With mTASK, we obtain for MgZrRhIn (F-43m) a hole effective mass mh* harmonically averaged over directions of 0.706 m_0.
Calculations on hexagonal MgNi2Te3 (No. 182) (-0.8% biaxial strain in the (0001) plane) with HSE06 yield a cell volume per atom of 20.4 Å^3/atom.
With PBEsol, we obtain for Co2ZrSi2 (I4/mmm) (+3% biaxial strain in the (100) plane) a cell volume per atom of 13.6 Å^3/atom.
Calculations on monoclinic Br4IIn5 (No. 12) (+2.4% shear strain between [001] and [010]) with PBEsol (remark: doubtful) yield a hole effective mass mh* harmonically averaged over directions of 0.212 m_0.
Calculations on trigonal BaCu2MgP2 (No. 164) (+3% biaxial strain in the (10-10) plane, other dimensions held) with r2SCAN yield a mean nearest-neighbour distance of 2.591 angstrom, a shortest bond length from Cu to its first coordination sphere of 2.370 angstrom and a longest Cu bond length in the first coordination shell of 2.409 angstrom.
Calculations on Ba2Au3In4Ga (P-4m2) (-1% biaxial strain in the (100) plane) with r2SCAN yield a cell volume per atom of 26.1 Å^3/atom.
With LDA, we obtain for nickeline (NiAs) (P63/mmc) (+1.5% biaxial strain in the (0001) plane) a cell volume per atom of 13.8 Å^3/atom. Measurements on unstrained NiAs (P63/mmc) find a volume of 14.07 Å³/atom (diffraction).
Calculations on trigonal Hf6PtSn (No. 147) (+4.5% biaxial strain in the (0001) plane) with PBEsol yield a N(E) within ~0.4 eV of EF of 0.868 states/eV per atom, a strain energy of 50.33 meV atom⁻¹ and a half-trace of the in-plane stress tensor (compression negative) of 8.439 GPa.
With HSE06, we obtain for cubic BaBiNaO6Ti (No. 216) a cell volume per atom of 13.1 Å^3/atom.
With PET-OMat-S (machine-learned potential), we obtain for cubic LiLuNiPb (No. 216) an enthalpy of formation of -0.38 eV per atom.
Calculations on monoclinic Se4Sn2Te2Ti (No. 12) (-3% biaxial strain in the (001) plane, other dimensions held) with r²SCAN+rVV10 yield a N(E) within ~0.2 eV of EF of 0.375 states/eV per atom, a strain energy of 19.79 meV atom⁻¹ and a half-trace of the in-plane stress tensor (compression negative) of -4.014 GPa.
Calculations on hexagonal Cd3NiPdPtZr3 (No. 189) (on the lattice of Zr3PtPdNiAl3) with r2SCAN yield a N(E) within ~0.4 eV of EF of 0.667 states/eV per atom.
Calculations on orthorhombic Co6TaTi (No. 25) (+2% biaxial strain in the (001) plane) with EAM (force field) yield a cell volume per atom of 12.7 Å^3/atom.
Calculations on rhombohedral Mg7S2Se2Te3 (No. 160) (-2.25% biaxial strain in the (11-20) plane) with PET-OMAD-S (machine-learned potential) yield a cell volume per atom of 27.3 Å^3/atom.
With PBEsol, we obtain for orthorhombic CuFO2 (No. 20) a cell length b of 6.320 angstrom, a lattice parameter c of 4.595 angstrom, a density ρ of 4.574 g cm⁻³ and a mean nearest-neighbour distance of 1.596 angstrom.
Calculations on orthorhombic CGeRu2Y (No. 63) with AM05 yield a N(E) within ~0.2 eV of EF of 0.535 states/eV per atom.
With PBEsol+D3, we obtain for triclinic AuClCs4I2 (No. 2) a computed bandgap energy of 3.33 eV.
Calculations on cubic In3Pu (No. 221) with r2SCAN (remark: not the ground state; doubtful) yield a compression modulus of 54 GPa.
With HSE12s, we obtain for monoclinic Nb7Ta2 (No. 12) a N(E) within ~0.2 eV of EF of 1.203 states/eV per atom.
With r²SCAN+rVV10, we obtain for orthorhombic Cs2Na2NiPdSe4 (No. 25) a CBM effective mass of 0.61 m_0.
Calculations on cubic GeLiRhTi (No. 216) with PBEsol yield a wavenumber of the lowest-lying optical phonon at the Brillouin zone centre (negative if imaginary) of 201.2 cm^-1, a ⟨ε∞⟩ of 19.90, a n_avg (long-wavelength limit, mean over directions) of 4.461 and a linear birefringence (e-ray index minus o-ray index) of 0.000.
Calculations on chalcopyrite As2CdGe with HSE06 yield a computed bandgap energy of 0.47 eV. In the lab, As2CdGe (I-42d) shows a band gap of 0.53 eV (chalcopyrite, 298 K).
With HSEsol+SOC, we obtain for orthorhombic TeZr2 (No. 63) (+3% biaxial strain in the (010) plane, other dimensions held) a N(E) within ~0.2 eV of EF of 0.449 states/eV per atom.
With r2SCAN, we obtain for orthorhombic CPW3 (No. 63) a density ρ of 15.38 g cm⁻³, a mean nearest-neighbour distance of 2.184 angstrom, a lattice constant a of 3.182 angstrom, a cell length b of 10.41 angstrom, a lattice parameter c of 7.752 angstrom and a mean distance between the tungsten site and the 2 closest atoms of 2.145 angstrom.